With DFT-r2SCAN, we obtain for orthorhombic Mn3Sr2LiO6 in No. 69 a largest spin moment on one atom of 3.210 μB.
Calculations on monoclinic ZnMnSe2 in No. 12 (+2% biaxial strain in the (001) plane) with DFT-PBEsol yield a largest spin moment on one atom of 4.002 μB, an energy relative to the unstrained cell of 5.065 meV/atom and a mean in-plane stress, positive in tension of 2.302 GPa.
With DFT-HSE06, we obtain for monoclinic NiPdLa4O8 in No. 12 (at 4.5 GPa) (remark: not the ground state) a largest spin moment on one atom of 1.646 μB.
With mBJ, we obtain for MnZnS2 in Cm a largest spin moment on one atom of 4.249 μB.
Calculations on tetragonal Ru2CeSi2 in No. 139 (-3% uniaxial strain along [100]) with SCAN yield a largest spin moment on one atom of 0.705 μB.
With DFT (LDA), we obtain for Fe3AlSi in Pm-3m a largest spin moment on one atom of 1.381 μB.
Calculations on monoclinic Sn2CoP2O10 in No. 14 with PBE+U yield a largest spin moment on one atom of 2.740 μB.
Calculations on rhombohedral ZrMnO3 in No. 161 (-3% biaxial strain in the (0001) plane) with DFT-PBE yield a largest spin moment on one atom of 4.279 μB, an energy relative to the unstrained cell of 19.80 meV/atom and a mean in-plane stress, positive in tension of -8.357 GPa.
With DFT-r2SCAN, we obtain for monoclinic Fe2NiK4O6 in No. 12 a largest spin moment on one atom of 2.720 μB.
Calculations on Gd2RhSi3 in P63/mmc with PBE+U yield a largest spin moment on one atom of 6.910 μB.
Calculations on RuCu2 in Fm-3m with DFT-r2SCAN yield a largest spin moment on one atom of 1.632 μB.
Calculations on monoclinic MnHgS2 in No. 8 (-2.4% biaxial strain in the (001) plane, other dimensions held) with DFT-PBE yield a largest spin moment on one atom of 4.083 μB, an energy relative to the unstrained cell of 10.40 meV/atom and a mean in-plane stress, positive in tension of -2.870 GPa.
Calculations on Na3V3RhO8 in C2/m with PBE+U yield a largest spin moment on one atom of 1.840 μB.
Calculations on tetragonal MnTiSr2O6 in No. 123 (on the lattice of Ca2TiMnO6) with DFT (LDA) yield a largest spin moment on one atom of 2.442 μB.
Calculations on Ba2Mn7F18 in P-1 with DFT-r2SCAN yield a largest spin moment on one atom of 4.620 μB.
With rSCAN, we obtain for A-site-ordered spinel Cr4GaCuS8 a largest spin moment on one atom of 2.817 μB. Experimentally, it has an ordered moment of 2.47 μB (for Cr, 2 K, powder neutron diffraction).
With DFT-PBE, we obtain for trigonal CuNiCo10 in No. 156 (-0.8% biaxial strain in the (0001) plane) a largest spin moment on one atom of 1.754 μB and a mean in-plane stress, positive in tension of -3.632 GPa.
With DFT-r2SCAN, we obtain for cubic FeHfSr2O6 in No. 225 (spins ferromagnetic) a largest spin moment on one atom of 1.737 μB.
With DFT-r2SCAN, we obtain for rhombohedral V2Ta2BaO11 in No. 166 a largest spin moment on one atom of 0.000 μB.
Calculations on orthorhombic CdMn2O4 (cadmium manganite) in No. 70 with WC+U yield a largest spin moment on one atom of 3.613 μB.
With DFT (LDA), we obtain for MgNiO2 in R-3m a largest spin moment on one atom of 1.510 μB.
With DFT-r2SCAN, we obtain for orthorhombic Nb2Cr2CaO9 in No. 41 a largest spin moment on one atom of 2.910 μB.
With TASK, we obtain for MnPS3 in C2/m (+2.4% biaxial strain in the (001) plane) a largest spin moment on one atom of 4.448 μB. As measured, unstrained MnPS3 (monoclinic layered, antiferromagnetic, C2/m) has an ordered moment of 4.43 μB (for Mn, neutron powder diffraction).
With PBE+U, we obtain for FeCoP2O8 in P21/m a largest spin moment on one atom of 4.330 μB.